PET-MAD-S 1.6+D3(BJ) (machine-learned potential) predicts that ReMo2NbS8 in Pm has a B0 of 54 GPa.

PBEsol gives an Y dopant on a Hf site (site 1 of 2) in SnZrHf2O8 in Pmmm (substituted fraction x = 1/4) (remark: doubtful) a net spin magnetic moment per cell of 0.330 Bohr magnetons and a largest on-site spin moment of 0.029 Bohr magnetons.

PET-OMAD-S (machine-learned potential) predicts that W2TaTi in Cmm2 has a formation energy per atom of 0.00 eV/atom.

PBE+D3(BJ) predicts that FeCoO4 in P2/m has a formation energy per atom of -1.02 eV/atom.

PBE predicts that PdPtSi in I-4m2 has a wavenumber of the lowest-lying optical phonon at the Brillouin zone centre (negative if imaginary) of 169.1 cm^-1.

PBE gives a Mo dopant on a Ta site in anti-CdI2-type Ta2C (substituted fraction x = 1/18) (remark: doubtful: it includes the strain energy of another functional's geometry) an energy of substitution of 0.79 eV.

PBEsol predicts that a Sr dopant on a K site in CdK2Se2O6 in R-3m (with 12.5% strontium) has a lattice parameter along the a axis of 5.672 angstrom, a unit-cell parameter c of 19.26 angstrom, an average of the 9 shortest interatomic distances from the doping site of 2.822 angstrom and a relative change in volume per atom of 0.737 %.

Measurements on bulk CsI (Pm-3m) find a band gap of 6.14 eV (9 K, three-photon spectroscopy). HSE06@PBE predicts that the (001) facet of NaCl-type CsI (slab thickness = 11.5 Å) has a theoretical direct band gap of 4.864 eV.